Boltzmann equation in PET-MAD, on a structure that the potential relaxed and DFT didn't run on PON (P4_1, tetragonal), temperature: 300 finished: average κL at 300 K (MLIP, BTE) = 13.92 W/(m K), lattice contribution to the thermal conductivity at 300 K, maximum over all directions (Boltzmann transport, machine-learnt potential) = 15.23 W/(m K), lowest directional lattice thermal conductivity at 300 K from the Boltzmann transport equation with a machine-learning interatomic potential = 13.26 W/(m K), ratio of κL along the most conductive direction to that along the least conductive at 300 K (Boltzmann transport, ML interatomic potential) = 1.15, average isotopically pure lattice thermal conductivity at 300 K (BTE, machine-learning potential) = 13.93 W/(m K), mode-averaged relative phonon linewidth ⟨Γ/ω⟩ (MLFF + BTE, 300 K) = 1.5 %
Boltzmann equation in PET-MAD, on a structure that the potential relaxed and DFT didn't run on PtGeSb (P2_1/c, monoclinic), temperature: 300 finished: average κL at 300 K (MLIP, BTE) = 9.51 W/(m K), lattice contribution to the thermal conductivity at 300 K, maximum over all directions (Boltzmann transport, machine-learnt potential) = 11.89 W/(m K), lowest directional lattice thermal conductivity at 300 K from the Boltzmann transport equation with a machine-learning interatomic potential = 5.88 W/(m K), ratio of κL along the most conductive direction to that along the least conductive at 300 K (Boltzmann transport, ML interatomic potential) = 2.02, average isotopically pure lattice thermal conductivity at 300 K (BTE, machine-learning potential) = 9.62 W/(m K), mode-averaged relative phonon linewidth ⟨Γ/ω⟩ (MLFF + BTE, 300 K) = 0.6 %
Boltzmann equation in PET-MAD, on a structure that the potential relaxed and DFT didn't run on Ca2LaSbO6 (Pc, monoclinic), temperature: 300 finished: average κL at 300 K (MLIP, BTE) = 2.34 W/(m K), lattice contribution to the thermal conductivity at 300 K, maximum over all directions (Boltzmann transport, machine-learnt potential) = 2.55 W/(m K), lowest directional lattice thermal conductivity at 300 K from the Boltzmann transport equation with a machine-learning interatomic potential = 2.13 W/(m K), ratio of κL along the most conductive direction to that along the least conductive at 300 K (Boltzmann transport, ML interatomic potential) = 1.20, average isotopically pure lattice thermal conductivity at 300 K (BTE, machine-learning potential) = 2.34 W/(m K), mode-averaged relative phonon linewidth ⟨Γ/ω⟩ (MLFF + BTE, 300 K) = 3.1 %
Boltzmann equation in PET-MAD (on a structure that the potential relaxed and DFT didn't) run on NaLi5N2 (P6/mmm), temperature: 300 finished: average κL at 300 K (MLIP, BTE) = 4.40 W/(m K), average isotopically pure lattice thermal conductivity at 300 K (BTE, machine-learning potential) = 4.50 W/(m K), mode-averaged relative phonon linewidth ⟨Γ/ω⟩ (MLFF + BTE, 300 K) = 6.7 %, MFP below which phonons contribute 50% of κ_lat at 300 K (ML potential, BTE) = 3.1 nm
Boltzmann equation in PET-MAD, on a structure that the potential relaxed and DFT didn't run on K2Na3TlO4 (Pmc2_1, orthorhombic), temperature: 300 finished: average κL at 300 K (MLIP, BTE) = 1.04 W/(m K), lattice contribution to the thermal conductivity at 300 K, maximum over all directions (Boltzmann transport, machine-learnt potential) = 1.25 W/(m K), lowest directional lattice thermal conductivity at 300 K from the Boltzmann transport equation with a machine-learning interatomic potential = 0.75 W/(m K), ratio of κL along the most conductive direction to that along the least conductive at 300 K (Boltzmann transport, ML interatomic potential) = 1.65, average isotopically pure lattice thermal conductivity at 300 K (BTE, machine-learning potential) = 1.04 W/(m K), mode-averaged relative phonon linewidth ⟨Γ/ω⟩ (MLFF + BTE, 300 K) = 4.9 %
Boltzmann equation in PET-MAD, on a structure that the potential relaxed and DFT didn't run on PbWO4 (I4_1/a, tetragonal), temperature: 300 finished: average κL at 300 K (MLIP, BTE) = 1.38 W/(m K), lattice contribution to the thermal conductivity at 300 K, maximum over all directions (Boltzmann transport, machine-learnt potential) = 1.42 W/(m K), lowest directional lattice thermal conductivity at 300 K from the Boltzmann transport equation with a machine-learning interatomic potential = 1.28 W/(m K), ratio of κL along the most conductive direction to that along the least conductive at 300 K (Boltzmann transport, ML interatomic potential) = 1.12, average isotopically pure lattice thermal conductivity at 300 K (BTE, machine-learning potential) = 1.38 W/(m K), mode-averaged relative phonon linewidth ⟨Γ/ω⟩ (MLFF + BTE, 300 K) = 5.2 %
Boltzmann equation in PET-MAD, on a structure that the potential relaxed and DFT didn't run on NiAs-type BaO, temperature: 300 finished: average κL at 300 K (MLIP, BTE) = 3.70 W/(m K), lattice contribution to the thermal conductivity at 300 K, maximum over all directions (Boltzmann transport, machine-learnt potential) = 4.17 W/(m K), lowest directional lattice thermal conductivity at 300 K from the Boltzmann transport equation with a machine-learning interatomic potential = 3.47 W/(m K), ratio of κL along the most conductive direction to that along the least conductive at 300 K (Boltzmann transport, ML interatomic potential) = 1.20, average isotopically pure lattice thermal conductivity at 300 K (BTE, machine-learning potential) = 3.71 W/(m K), mode-averaged relative phonon linewidth ⟨Γ/ω⟩ (MLFF + BTE, 300 K) = 6.0 % [measured: BaO (Fm-3m): thermal conductivity = 2.3 W/(m K) (300 K)]
Boltzmann equation in PET-MAD, on a structure that the potential relaxed and DFT didn't run on NaCuRh2O4 (P-3m1, trigonal), temperature: 300 finished: average κL at 300 K (MLIP, BTE) = 32.20 W/(m K), lattice contribution to the thermal conductivity at 300 K, maximum over all directions (Boltzmann transport, machine-learnt potential) = 43.56 W/(m K), lowest directional lattice thermal conductivity at 300 K from the Boltzmann transport equation with a machine-learning interatomic potential = 9.47 W/(m K), ratio of κL along the most conductive direction to that along the least conductive at 300 K (Boltzmann transport, ML interatomic potential) = 4.60, average isotopically pure lattice thermal conductivity at 300 K (BTE, machine-learning potential) = 32.81 W/(m K), mode-averaged relative phonon linewidth ⟨Γ/ω⟩ (MLFF + BTE, 300 K) = 1.0 %